DFT results

1. K$_5$CuSb$_2$ (R-3m, No. 166): PBE net magnetization 0.00 μB/atom
2. GdBi2O4Cl (P4/mmm): r2SCAN+rVV10 calculated minimum direct band gap 1.70 eV
3. BeMnAlO4 (Pnma): r2SCAN+U density 4.15 g/cm³
4. TiCoGe (P-62m, No. 189): r²SCAN maximum local moment m$_{max}$ 1.17 μ_B, μ_0M_s 0.00 T, absolute value of the spin polarization at E$_F$ 0.0 %, energy advantage of parallel spin alignment over the best alternative arrangement -81 meV per magnetic atom
5. FeAsO$_4$ (Cmcm, No. 63): r2SCAN+U net magnetization 0.00 μB/atom
6. Fe$_2$NiAl (P4$_2$/mmc, No. 131): r²SCAN volume per atom 11.7 Å^3/atom
7. scheelite-type CaMoO$_4$ (I4$_1$/a, No. 88): r²SCAN density 4.27 g/cm³, energy relative to competing phases -186 meV per atom, E$_{coh}$ 5.93 eV per atom; vs expt.: density = 4.35 g/cm³
8. Lu$_2$HfSe$_4$S (C2/m, No. 12): r2SCAN+rVV10 density 7.08 g/cm³, energy relative to competing phases 44 meV per atom, E$_{coh}$ 5.61 eV per atom
9. LiMoO$_2$ (R-3m, No. 166): r2SCAN+U+rVV10 formation enthalpy -2.07 eV per atom
10. Cs$_2$KOsO$_6$ (Pmn2$_1$, No. 31): r²SCAN density 5.25 g/cm³, E$_{coh}$ 4.18 eV per atom
11. Mn$_5$O$_6$ (C2, No. 5): r2SCAN+U (remark: the magnetic order is undecided) net magnetization 1.18 μB/atom
12. K$_2$HgBr$_4$ (P2$_1$/m, No. 11): r2SCAN+rVV10 volume per atom 33.9 Å^3/atom
13. Sr2MnWO6 (P2_1/c): PBEsol volume per atom 12.6 Å^3/atom; vs expt.: volume = 12.92 Å³/atom (diffraction)
14. Ba2PdTeO6 (Fm-3m): PBE net magnetization 0.00 μB/atom
15. GdAu$_2$ (P6/mmm, No. 191): r²SCAN density 13.86 g/cm³, energy relative to competing phases 58 meV per atom, E$_{coh}$ 4.42 eV per atom, density of states at the Fermi energy 0.64 per eV per atom
16. KNaSiF$_6$ (P4$_2$/mmc, No. 131): r²SCAN calculated minimum direct band gap 8.38 eV
17. NdRe$_2$Si$_2$B (P4/mmm, No. 123): r²SCAN G 107.9 GPa, Young's modulus 271 GPa
18. Cu$_4$NbS$_4$Cl (Ima2, No. 46): r2SCAN+rVV10 density 4.54 g/cm³, energy relative to competing phases 34 meV per atom, E$_{coh}$ 4.35 eV per atom
19. 1T-Sc$_2$CCl$_2$ (P-3m1, No. 164): diffusion Monte Carlo on cohesion (with LDA's fixed nodes) DMC atomization energy per atom 5.35 eV per atom
20. Cs3Co4O12 (P-6m2): r²SCAN maximum local moment m$_{max}$ 1.18 μ_B, μ_0M_s 0.32 T, absolute value of the spin polarization at E$_F$ 100 %, energy advantage of parallel spin alignment over the best alternative arrangement 0.0 meV per magnetic atom
21. HfPtGa (P6$_3$/mmc, No. 194): PBE net magnetization 0.00 μB/atom
22. LiBC (P-6m2, No. 187): PBE density 2.13 g/cm³, energy relative to competing phases 16 meV per atom, E$_{coh}$ 5.61 eV per atom, density of states at the Fermi energy 0.04 per eV per atom
23. MgCoCl$_4$ (P2/m, No. 10): r2SCAN+U net magnetization 0.00 μB/atom
24. Cs$_2$HfO$_3$ (Cmcm, No. 63): r2SCAN+rVV10 volume per atom 25.1 Å^3/atom